Calculations on a (0001) slab of Ni2Fe2Mn in #166 (t_film = 8.0 Å) with r2SCAN+rVV10 yield a density of states within about 0.2 eV of the Fermi level of 0.971 states/eV per atom, a spin polarisation near the Fermi level of -62.93 % and a largest spin moment on one atom of 3.732 μB. Calculations on a (010) slab of monoclinic ScOF in #14 (t_film = 7.7 Å) with DFT (r2SCAN) yield an electron affinity of 0.8 eV. Calculations on AlPtNb6 in #200 with DFT-PBEsol yield a density of states within about 0.4 eV of the Fermi level of 1.158 states/eV per atom. Calculations on Cu4Ti in #87 with DFT-PBEsol (remark: without LO-TO splitting) yield a highest zone-center phonon of 278 cm⁻¹. With SOGGA, we obtain for Ni2PdPt2Fe5 in #99 a density of states within about 0.4 eV of the Fermi level of 0.831 states/eV per atom, a spin polarisation near the Fermi level of -44.54 % and a largest spin moment on one atom of 2.805 μB. With DFT-PBEsol, we obtain for Cu3O in #162 a formation energy of -0.2 eV per atom. Calculations on a (100) surface slab of CoRh2W (approximately 8 Å in thickness, {0001}-oriented in the parent hexagonal frame, molybdenum in place of the outermost cobalt) with GAM yield a magnetic moment of 0.2 μB per atom. With AM05, we obtain for ordered Sn0.5Ge0.5Te in #43 a theoretical widest gap near the Fermi level of 0.313 eV and a theoretical gap between filled and empty levels of 0.313 eV. Calculations on a (100) slab of IrFe3 in #59 (t_film = 6.0 Å) with HISS yield a spin polarisation near the Fermi level of -25.48 % and a largest spin moment on one atom of 3.270 μB. With PBEsol+D3(BJ), we obtain for AgCuGeS3 in #1 (remark: doubtful: it includes the strain energy of another functional's geometry) an energy of mixing from Cu2GeS3 and Ag2GeS3 in the Cc structure of 6.822 meV/atom. With DFT-PBEsol, we obtain for Ti2MoNi in Fm-3m a volume of 14 Å³ per atom. Measurements on PtSi (Pnma) find a = 5.61, b = 3.6, c = 5.95 Å (powder, X-ray diffraction, on the paper's own axes). With DFT (r2SCAN), we obtain for orthorhombic PtSi in #62 a lattice constant a of 5.612 Å, a lattice constant b of 3.613 Å and a lattice constant c of 5.948 Å. With DFT (r2SCAN), we obtain for CuCo3Ru in #160 a density of states within about 0.2 eV of the Fermi level of 0.813 states/eV per atom, a spin polarisation near the Fermi level of -28.48 % and a largest spin moment on one atom of 1.920 μB. With N12, we obtain for Cu substituting for Cd in ordered Mg0.5Cd0.5I2 in #166 (substitution level 1/4) a net spin moment of the cell of 1.001 μB and a largest spin moment on one atom of 0.279 μB. Calculations on a (11-20) slab of SnCdPbS3 in #156 (t_film = 4.0 Å) with r2SCAN+rVV10 yield an electron affinity of 3.1 eV. Calculations on a (100) slab of ordered Ga0.6Al0.4As in #119 (t_film = 4.0 Å) with hybrid DFT (HSE06) yield an ionization energy of 5.9 eV.